Simulation summary

[PBE] GeSi11 [Cm], +3.6% biaxial strain in the (001) plane: cell volume per atom = 21.8 Å3/atom
[revPBE] Na2ZnGe [Cmcm], shear strain of +2.4% between the [010] and [100] directions (remark: doubtful): near-Fermi-level density of states (DOS, window half-width ≈ 0.2 eV) = 0.082 states/eV per atom
[LDA] ScTaO4 [P-4m2]: direction-averaged hole mass mh (harmonic mean) = 1.150 mₑ
[PBEsol] magnesium titanium trioxide (MgTiO3) [C2/m], (001) plane strained biaxially by +2%: cell volume per atom = 10.7 Å3/atom [lab value: unstrained MgTiO3 (R-3): volume = 10.25 Å³/atom (diffraction)]
[r2SCAN] ordered Zr0.5Ti0.5SeTe, ultrathin sheet, under an in-plane biaxial strain of +3% (remark: without LO-TO splitting): maximum zone-center phonon frequency (no LO-TO splitting) = 258 1/cm
[LDA] TiNbN2 [P-6m2], under an applied pressure of 4 GPa: near-Fermi-level density of states (DOS, window half-width ≈ 0.2 eV) = 0.437 states/eV per atom, average vF = 3.872 10⁵ m/s
[r2SCAN] ordered AlP0.5As0.5 [P-4m2]: theoretical direct band gap = 1.808 eV
[PBEsol] ordered SbOCl0.5Br0.5, ultrathin sheet: VBM depth below vacuum = 6.68 eV
[revTPSS] BaCuGaH6 [F-43m]: near-Fermi-level density of states (DOS, window half-width ≈ 0.2 eV) = 0.115 states/eV per atom
[PET-OMAD-S (machine-learned potential)] TlBiBr4 [Cmmm] (remark: without LO-TO splitting): maximum zone-center phonon frequency (no LO-TO splitting) = 154 1/cm
[MACE-MPA-0 (machine-learned potential)] Zr4Cr3N7 [C2/m], uniaxial ε_[100] = -3%, ε⊥ = 0: E_strain = 14.35 meV/atom, σ (uniaxial, tension positive) = -15.20 GPa
[PET-OMat-S (machine-learned potential)] CuIn2PS2 [I-4m2], under an applied pressure of 6 GPa: cell volume per atom = 21.5 Å3/atom
[PBE] zincblende zinc monoselenide [F-43m], -4.5% biaxial strain parallel to (001), zero out-of-plane strain: static dielectric constant κ = 9.6 [lab value: unstrained ZnSe (F-43m): static permittivity = 9.2 (300 K)]
[PBEsol] orthorhombic barium dichloride: lowest q = 0 optical phonon frequency ν_opt (minus sign if imaginary) = 32.99 1/cm, mean electronic dielectric constant ε∞ = 3.380, directionally averaged long-wavelength refractive index = 1.838 [lab value: refractive index = 1.736 (α)]
[PET-OMAD-S (machine-learned potential)] Cd2Hg3S3Se2 [R3m]: lowest q = 0 optical phonon frequency ν_opt (minus sign if imaginary) = 16.47 1/cm
[PBEsol] As3Sb [Pm]: lowest q = 0 optical phonon frequency ν_opt (minus sign if imaginary) = 63.26 1/cm
[LDA] anti-CdCl2-type dicesium oxide [R-3m], +2% biaxial strain parallel to (0001), zero out-of-plane strain: theoretical E_gap = 0.69 eV [lab value: unstrained Cs2O (R-3m): band gap = 2.0 eV]
[optB88-vdW] Ge2BC2 [I4/mmm]: near-Fermi-level density of states (DOS, window half-width ≈ 0.2 eV) = 0.149 states/eV per atom
[PET-OMAD-S+D3(BJ) (machine-learned potential)] ordered MoS0.5Se1.5 [Imm2], (010) plane strained biaxially by -1%: cell volume per atom = 17.8 Å3/atom
[SevenNet-l3i5 (machine-learned potential)] Ni3Sb2PCl [C2]: cell volume per atom = 17.6 Å3/atom
[PW91] K4CrPtF12 [R-3m]: magnetic moment per atom = 0.11 μB per atom
[SevenNet-l3i5 (machine-learned potential)] GaAl2 [P-3m1] (remark: doubtful: it relaxed to a cell whose proportions differ from the given one's by over 8%): cell volume per atom = 17.3 Å3/atom
[PBE+U] NaEu2AlP2 [Ibam]: lattice parameter a = 7.741 Å, cell length b = 13.05 Å, lattice constant c = 6.174 Å
[MACE-MPA-0 (machine-learned potential)] ordered Na0.5Li0.5AlO2 [Pc]: GH = 46.85 GPa, Young's modulus E in the Hill approximation = 115.2 GPa, ν_VRH = 0.229, polycrystalline P-wave velocity = 7.177 km/s, aggregate shear-wave velocity VS = 4.255 km/s, Debye characteristic temperature from elastic data = 615.2 K